Benchmark for PbUO2(SeO3)2 (Pmc21)

Volume
- calculated, r2SCANh: 16.94 Å³/atom
- calculated, r2SCAN: 16.91 Å³/atom
- lab: 16.25 Å³/atom (293 K, diffraction)